Computed values

| formula | space group | system | theory | result | experiment |
|---|---|---|---|---|---|
| zinc-blende SiGe | - | - | DFT (r2SCAN) | lattice parameter a 5.544 Å; volumetric mass density 3.926 g/cm3; average nearest-neighbor distance 2.401 Å | - |
| monoclinic Ga₃In₃As₅Sb | Cm, monoclinic | - | DFT-PBE | lattice parameter a 14.13 Å; lattice constant b 4.267 Å; c lattice constant 12.13 Å; volumetric mass density 5.265 g/cm3; average nearest-neighbor distance 2.574 Å; interaxial angle β in the conventional cell 115.1 degrees | - |
| rhombohedral NbCuO₃ | R3̄c, rhombohedral | - | DFT-PBE | lattice parameter a 5.210 Å; c lattice constant 14.40 Å; volumetric mass density 6.017 g/cm3; average nearest-neighbor distance 1.997 Å; distance from oxygen to the closest atom in its first coordination shell 1.992 Å; maximum first-shell bond length around oxygen 2.019 Å | - |
| orthorhombic Mo₆WNb | Pmmm, orthorhombic | +2.4% uniaxial strain along [100] | DFT-PBE | lattice parameter a 3.255 Å; lattice constant b 6.327 Å; c lattice constant 6.327 Å; volumetric mass density 10.86 g/cm3; average nearest-neighbor distance 2.758 Å; distance from tungsten to the closest atom in its first coordination shell 2.768 Å | - |
| CsCl-type CoSi | Pm3̄m, cubic | - | DFT-PBEsol | lattice parameter a 2.749 Å; volumetric mass density 6.953 g/cm3; average nearest-neighbor distance 2.381 Å | CoSi (P213): density 6.582 g/cm³ (X-ray) |
| orthorhombic ScGdO₃ | - | +1.5% uniaxial strain along [100] | DFT-PBE | lattice parameter a 5.870 Å; lattice constant b 7.980 Å; c lattice constant 5.495 Å; volumetric mass density 6.456 g/cm3; average nearest-neighbor distance 2.144 Å; distance from scandium to the closest atom in its first coordination shell 2.107 Å | ScGdO3 (Pnma): a = 5.745, b = 7.929, c = 5.481 Å (diffraction, on the paper's own axes); unstrained ScGdO3 (perovskite, Pnma): density 6.638 g/cm³ (from unit-cell volume) |
| orthorhombic Fe₂DyBaO₅ | Pmma, orthorhombic | - | PBE+U | lattice parameter a 7.891 Å; lattice constant b 3.965 Å; c lattice constant 7.737 Å | a = 8.045, b = 3.851, c = 7.547 Å (diffraction, on the paper's own axes) |
| 24R-SiC | R3m, rhombohedral | +1.6% biaxial strain in the (10-10) plane | DFT-PBE | lattice parameter a 3.096 Å; c lattice constant 61.70 Å; volumetric mass density 3.087 g/cm3; average nearest-neighbor distance 1.900 Å; distance from carbon to the closest atom in its first coordination shell 1.900 Å; maximum first-shell bond length around carbon 1.930 Å | unstrained SiC (27R, R3m): a = 3.073, c = 67.86 Å; unstrained SiC (6H, P63mc): density 3.22 g/cm³ (ceramic, hot pressed, 92% 6H with minor other polytypes, minimal porosity) |
| trigonal Zn₃S₂Se | P3m1, trigonal | -1.5% biaxial strain in the (0001) plane | DFT-PBEsol | lattice parameter a 3.790 Å; c lattice constant 19.09 Å; volumetric mass density 4.743 g/cm3; average nearest-neighbor distance 2.325 Å; distance from sulfur to the closest atom in its first coordination shell 2.304 Å; maximum first-shell bond length around sulfur 2.321 Å | - |
| tetragonal TiZrSe₄ | P4̄m2, tetragonal | at 2 GPa | DFT-PBEsol | lattice parameter a 4.471 Å; c lattice constant 6.454 Å; volumetric mass density 5.857 g/cm3; average nearest-neighbor distance 2.602 Å; distance from titanium to the closest atom in its first coordination shell 2.570 Å; maximum first-shell bond length around titanium 2.570 Å | - |
| trigonal ZnMgSSe | P3m1, trigonal | +2.4% biaxial strain in the (0001) plane | DFT-PBEsol | lattice parameter a 4.098 Å; c lattice constant 6.366 Å; volumetric mass density 3.600 g/cm3; average nearest-neighbor distance 2.402 Å; distance from selenium to the closest atom in its first coordination shell 2.487 Å; maximum first-shell bond length around selenium 2.600 Å | - |
| beta′-AgZn | Pm-3m | - | DFT-PBEsol | lattice parameter a 3.115 Å; volumetric mass density 9.520 g/cm3; average nearest-neighbor distance 2.698 Å; distance from silver to the closest atom in its first coordination shell 2.698 Å; maximum first-shell bond length around silver 2.698 Å | a = 3.162 Å (CsCl type (B2)) |